DFT results

Crystal & Space group & Case & Functional & Remark & Calculated minimum direct band gap [eV] & experiment \\
\hline
ordered Ga₀.₄Al₀.₆P₀.₆Sb₀.₄ & R3m & cell parameters taken from Ga₂Al₃P₃As₂ & HSE03+SOC & doubtful: the gap is so narrow that the bands may be crossed or inverted & 0.405 & - \\
Na2TaSBr5 & I4mm & - & hybrid DFT (HSE06) & - & 2.610 & - \\
Hf₂PtSe₃Te₃ & Cm & -3% uniaxial strain parallel to [010] & HSE06+D3(BJ) & - & 0.658 & - \\
Pb₃S₂Se & Cmcm & - & optB88-vdW & - & 0.372 & - \\
ordered Hf₀.₅Zr₀.₅O₂ & Cmmm & +0.5% equibiaxial strain in (100) & hybrid DFT (HSE06) & - & 5.176 & - \\
MgZnO2 & I41/amd & -2.25% biaxial strain in the (001) plane & hybrid DFT (HSE06) & - & 4.874 & MgZnO2 (alloy, P63mc): band gap = 4.5 eV (film) \\
Zn₃MoN₄ & Pmn2₁ & - & HISS & - & 4.282 & - \\
ordered Ge₀.₆₂₅Si₀.₃₇₅ & R3m & +1.2% uniaxial strain parallel to [112̄0] & TPSS & - & 0.594 & - \\